Computed values

At the MACE-MPA-0 (machine-learned potential) level, strontium zinc oxide [R-3m] (-1% biaxial strain parallel to (10-10)) shows a strain-induced change in total energy of 1.624 meV per atom and an average of the two in-plane principal stresses (tension taken as positive) of -1.341 GPa.
According to r2SCAN meta-GGA, the Zr-Ru-Cu compound Zr3Ru2Cu [P4/mmm] has a mass density of 8.607 g/cm3, a nearest-neighbor distance averaged over all atoms of 2.820 Å, an a-axis length of 3.248 Å, a c of 9.861 Å and an average of the 8 shortest interatomic distances from the Ru site of 2.821 Å.
At the rVV10 level, TaWZr2S8 [P3m1] shows a DOS within ~0.4 eV of E_F of 0.354 states/eV per atom.
At the DFT (PBEsol) level, a freestanding sheet of yttrium iodide (at the lattice parameters of NpI3) shows a nearest-neighbor distance averaged over all atoms of 3.081 Å, a separation of the outermost nuclei along the surface normal of 4.666 Å and an average of the 8 shortest interatomic distances from the Y site of 3.162 Å.
At the r2SCAN meta-GGA level, V2CuLaO7Cl [P4/mmm] (remark: doubtful: the average over energy may be far from the value at the Fermi level itself, and can even change the other way) shows a DOS within ~0.4 eV of E_F of 0.222 states/eV per atom.
At the DFT (PBEsol) level, the Ag-Co compound AgCo4 [I4/m] (remark: doubtful) shows a DOS within ~0.2 eV of E_F of 0.966 states/eV per atom and a spin polarization P close to the Fermi level of -68.04 %.
According to PET-OMAD-S (machine-learned potential), In3Ga2AsSb4 [R3m] has a shear modulus (VRH average) of 22.29 GPa, an E_VRH of 57.36 GPa, an elastic tensor component C11 of 77.94 GPa, an elastic tensor component C12 of 28.27 GPa, an elastic tensor component C13 of 25.96 GPa and an elastic tensor component C33 of 87.87 GPa.
At the r2SCAN meta-GGA level, AlIn5As4Sb2 [Pmm2] (+5.4% [010]/[100] shear strain) shows a strain-induced change in total energy of 5.129 meV per atom and a tangential stress of 1.028 GPa.
According to HSE06+D3, C8H18As2O4 [C2/m] (at 1 GPa) (remark: doubtful) has an average electron effective mass of 3.18 m₀.
At the MACE-MPA-0 (machine-learned potential) level, NiCoGeSi [Pm] (+1% biaxial strain parallel to (001)) shows a strain-induced change in total energy of 1.825 meV per atom and an average of the two in-plane principal stresses (tension taken as positive) of 2.300 GPa.
At the vdW-DF2 level, InSiTe3 [P-31m] (+0.5% biaxial strain parallel to (0001)) shows a volume per atom of 36.1 Å³/atom.
According to optB88-vdW, the Mo-Pt-Ti compound MoPtTi [Cmmm] has a DOS within ~0.2 eV of E_F of 0.881 states/eV per atom.
At the SCAN level, Na2PtC6N6 [P-31m] (+1% biaxial strain in the (0001) plane) (remark: doubtful) shows a directionally averaged hole effective mass (harmonic mean) of 3.883 m₀.
At the DFT (PBEsol) level, La2NiVO6 [R-3] (at 4.5 GPa) shows a calculated bandgap energy of 0.00 eV.
At the r2SCAN meta-GGA level, CuHgScTe3 (copper mercury scandium telluride) [Cm] shows a formation energy from the elements of -0.57 eV atom⁻¹.
According to rev-vdW-DF2, C2H3AgClN [P21/m] has an absorption edge at α = 10 μm⁻¹ of 3.627 eV, a reflectivity R(λ = 589 nm) of 11.09 %, an index of refraction at 589 nm of 1.999, an extinction coefficient at 589 nm of 0.000, an index of refraction at 193 nm of 2.009 and an extinction coefficient at 193 nm of 0.598.
According to WC, Be4MgTe5 [I-4m2] has a directionally averaged hole effective mass (harmonic mean) of 0.361 m₀.
At the PET-MAD-S 1.6 (machine-learned potential) level, rutile-type tungsten dioxide (pressurized to 4.5 GPa) shows a volume per atom of 10.8 Å³/atom. In experiments on WO2 (P21/c) at ambient pressure, the volume is 11.09 Å³/atom (diffraction).
At the HSEsol level, Sc2OS2 [P4/nmm] shows a calculated bandgap energy of 0.43 eV.
According to r2SCAN meta-GGA, ordered Ga0.5Al0.375In0.125As0.75P0.25 [Cm] has a formation energy from the elements of -0.51 eV atom⁻¹.
According to PBEsol+DMFT, Heusler GaCo2Fe (pressurized to 3 GPa) has a largest long-lived d-shell local moment in the paramagnetic state of 2.579 μ_B and a highest instantaneous on-site magnetic moment of the d electrons of 2.785 μ_B.
At the DFT (PBEsol) level, FePt6Ni [P4/mmm] (+2% biaxial strain in the (001) plane, other dimensions held) shows a net magnetization of 0.62 Bohr magnetons per atom.
According to HSE06 hybrid DFT, AlCsAsH [P3m1] (+1.6% biaxial strain parallel to (0001)) has an average electron effective mass of 0.18 m₀.
At the HSE12 level, a freestanding sheet of NbSe2Cl2 shows a calculated smallest valence-to-conduction band gap at the same k-point of 2.468 eV.